MnAu$_2$Al [Fm$\bar{3}$m, cubic]; DFT-PBEsol; V/N 15.7 A^3/atom
NaInTe2 [I4/mcm]; MACE-MPA-0 (machine-learned potential); V/N 32.4 A^3/atom; vs experiment: volume = 31.53 Å³/atom (diffraction)
SnPbSi$_2$Ge$_4$ [I$\bar{4}$, tetragonal], biaxially strained by -2% in the (001) plane; DFT-r2SCAN; V/N 24.6 A^3/atom
wurtzite CuI, -0.8% uniaxial deformation along [0001]; DFT (LDA); V/N 26.1 A^3/atom; vs experiment: unstrained CuI (P63mc): volume = 28.51 Å³/atom (diffraction)
rutile TiO2 [P42/mnm], -1.2% biaxial strain in the (100) plane; DFT-PBEsol; V/N 10.3 A^3/atom; vs experiment: unstrained TiO2 (P42/mnm): volume = 10.39 Å³/atom (300 K, diffraction)
Co$_5$Pd [Cm, monoclinic], ferromagnetic; DFT-PBEsol; V/N 11.2 A^3/atom
Nb$_2$Ti$_3$N$_5$ [I4/mmm, tetragonal], +3% uniaxial deformation along [100]; DFT-PBEsol; V/N 9.9 A^3/atom
GaGeSbTe4 [I-4m2]; DFT-PBEsol; V/N 28.5 A^3/atom
FeCoNi2B4 [Pmm2], Pmm2 order with 20% unlike pairs; DFT-PBE; V/N 8.0 A^3/atom
TaNbV2O10 [P4], +1.6% uniaxial strain along [001]; SevenNet-0 (machine-learned potential); V/N 14.1 A^3/atom
La$_2$CdTe$_4$ [I$\bar{4}$2d, tetragonal]; PET-MAD-S 1.6 (machine-learned potential); V/N 32.5 A^3/atom
Ag$_2$Cd [I4/mmm, tetragonal], biaxially strained by -1.5% in the (001) plane; vdW-DF-cx; V/N 17.8 A^3/atom
LiFeCO$_4$ [Pnma, orthorhombic]; PBE+U; V/N 9.9 A^3/atom
MgGeO$_3$ [C2/c, monoclinic]; MACE-MPA-0 (machine-learned potential); V/N 12.2 A^3/atom; vs experiment: volume = 10.88 Å³/atom (293 K, diffraction)
Pt [Fm-3m]; DFT-r2SCAN; V/N 15.3 A^3/atom; vs experiment: volume = 15.08 Å³/atom (diffraction)
La2VMoN4 [P-6m2]; PET-MAD-S 1.6 (machine-learned potential); V/N 12.5 A^3/atom
Ca3NAs [Pm-3m]; SevenNet-0 (machine-learned potential); V/N 21.6 A^3/atom; vs experiment: Ca3NAs (Pnma): volume = 21.54 Å³/atom (diffraction)
chalcopyrite NaPN$_2$ [I$\bar{4}$2d, tetragonal], biaxially strained by -1.6% in the (001) plane; DFT-PBEsol; V/N 10.7 A^3/atom; vs experiment: unstrained NaPN2 (I-42d): volume = 10.78 Å³/atom (diffraction)
BaSr$_2$Ru$_3$O$_9$ [P4/mmm, tetragonal], -2% uniaxial deformation along [100]; DFT-PBE; V/N 12.6 A^3/atom
PbZrO$_3$ [Cmcm, orthorhombic], +2.4% uniaxial deformation along [100]; PET-OMat-S (machine-learned potential); V/N 14.6 A^3/atom; vs experiment: unstrained PbZrO3 (Pbam): volume = 14.27 Å³/atom (100 K, diffraction)
ScVC$_2$ [R$\bar{3}$m, rhombohedral]; PET-MAD-S 1.6 (machine-learned potential); V/N 10.5 A^3/atom
Hf$_2$NbCN$_2$ [P$\bar{3}$m1, trigonal]; DFT-PBE; V/N 11.6 A^3/atom
Mg$_5$SnO$_6$ [Cmmm, orthorhombic], at p = 5 GPa; DFT-r2SCAN; V/N 10.5 A^3/atom
GeSiN$_2$O [Cm, monoclinic], biaxially strained by -2.25% in the (100) plane; PET-MAD-S 1.6 (machine-learned potential); V/N 12.4 A^3/atom
Li$_6$CSe [P$\bar{6}$m2, hexagonal]; DFT-PBE; V/N 13.4 A^3/atom
rhombohedral BiI3 [R-3]; PET-OMat-S+D3(BJ) (machine-learned potential); V/N 42.1 A^3/atom; vs experiment: volume = 42.23 Å³/atom (diffraction)
TiSO$_5$ [Pnma, orthorhombic], at p = 3 GPa; MACE-MPA-0+D3(BJ) (machine-learned potential); V/N 13.5 A^3/atom; vs experiment: TiSO5 (Pnma) at ambient pressure: volume = 12.95 Å³/atom (298 K, diffraction)
Ge [Ia-3], +3% biaxial strain in the (110) plane; DFT-r2SCAN; V/N 22.1 A^3/atom; vs experiment: unstrained Ge (Fd-3m): volume = 22.64 Å³/atom (298 K, diffraction)
ordered KCd$_{0.5}$Zn$_{0.5}$Bi [P$\bar{6}$m2, hexagonal]; rVV10; V/N 36.1 A^3/atom
La2Ag3Pd3Al4 [Amm2], -0.8% biaxial strain in the (100) plane; DFT-PBE; V/N 19.4 A^3/atom
PdNi$_2$ [P$\bar{3}$m1, trigonal]; DFT-PBEsol; V/N 12.0 A^3/atom
MoReS$_2$Se$_2$ [Cm, monoclinic], biaxially strained by +1% in the (100) plane; PBE+D3(BJ); V/N 18.5 A^3/atom